Task: estimate the DFT (r2SCAN) result for Zn2SbAs (Pca21).
Answer: volume 21.8 Å³ per atom

Q: What does r2SCAN0 give for triclinic CsScHf₇O₁₆ (P1, no. 1)?
A: The volume is 14.9 Å³ per atom.

Q: What does DFT (r2SCAN) give for BaCd2P2 (P-3m1)?
A: The volume is 25.7 Å³ per atom.

Task: estimate the DFT (r2SCAN) result for orthorhombic CaCuVO₄(OH) (P2₁2₁2₁, no. 19).
Answer: volume 11.1 Å³ per atom

Task: estimate the DFT (r2SCAN) result for PtAu4 (I4/mmm).
Answer: volume 17.0 Å³ per atom

Task: estimate the hybrid DFT (HSE06) result for rhombohedral Pt₃SnO₈ (R3̄m, no. 166).
Answer: volume 14.0 Å³ per atom

Task: estimate the HSE06+D3 result for CuH (F-43m).
Answer: volume 7.6 Å³ per atom
Experimentally, CuH (P63mc) has a volume of 8.36 Å³/atom (diffraction).

Q: What does r2SCAN+rVV10 give for trigonal Hf₃Te₂Se₄ (P31m, no. 157)?
A: The volume is 27.4 Å³ per atom.

Task: estimate the DFT (r2SCAN) result for monoclinic TlLa₂Mo₂O₈(AsO₄) (C2/c, no. 15).
Answer: volume 14.7 Å³ per atom

Q: What does r2SCAN+U give for orthorhombic CdMnO₃ (Pnma, no. 62)?
A: The volume is 10.3 Å³ per atom.

Q: What does DFT (r2SCAN) give for BiSbTeSe2 (R3m)?
A: The volume is 31.2 Å³ per atom.

Q: What does r2SCAN+U give for monoclinic MgWO₄ (C2/m, no. 12)?
A: The volume is 12.7 Å³ per atom.
Experimentally, MgWO4 (P2/c) has a volume of 11.00 Å³/atom (diffraction).

Q: What does r2SCAN+rVV10 give for alpha-GeTe?
A: The volume is 27.2 Å³ per atom.
As measured, GeTe (Fm-3m) has a volume of 27.27 Å³/atom (diffraction).

Q: What does DFT (r2SCAN) give for LaSb3Te7Se2 (C2221)?
A: The volume is 36.0 Å³ per atom.

Task: estimate the HSE06+D3 result for monoclinic PtSnS₄ (P2/m, no. 10).
Answer: volume 19.6 Å³ per atom

Q: What does DFT (r2SCAN) give for tetragonal Mg₂SiO₄ (I4̄2d, no. 122)?
A: The volume is 11.1 Å³ per atom.
Measurements on Mg2SiO4 (Pnma) find a volume of 10.37 Å³/atom (295 K, diffraction).

Q: What does r2SCAN+rVV10 give for monoclinic Cs₅RbIn₂Bi₂As₂ (C2/m, no. 12)?
A: The volume is 46.6 Å³ per atom.

Task: estimate the DFT (r2SCAN) result for orthorhombic ReOsB₄ (Amm2, no. 38).
Answer: volume 9.0 Å³ per atom

Task: estimate the hybrid DFT (HSE06) result for orthorhombic MgIn₂SnO₆ (Ibca, no. 73).
Answer: volume 12.3 Å³ per atom

Q: What does DFT (r2SCAN) give for tetragonal K₂BaO (P4/nmm, no. 129)?
A: The volume is 49.1 Å³ per atom.

Q: What does r2SCAN+D4 give for orthorhombic TiSe₅ (Fmm2, no. 42)?
A: The volume is 25.4 Å³ per atom.

Q: What does DFT (r2SCAN) give for rhombohedral MgGeF₆ (R3̄, no. 148)?
A: The volume is 11.9 Å³ per atom.

Q: What does DFT (r2SCAN) give for pyrite-type NiAs2 (Pa-3)?
A: The volume is 15.8 Å³ per atom.
Experiment gives it a volume of 16.01 Å³/atom (diffraction).

Task: estimate the r2SCAN+rVV10 result for orthorhombic LiCa₇Y₂BiS₄F₁₆ (Cmcm, no. 63).
Answer: volume 14.8 Å³ per atom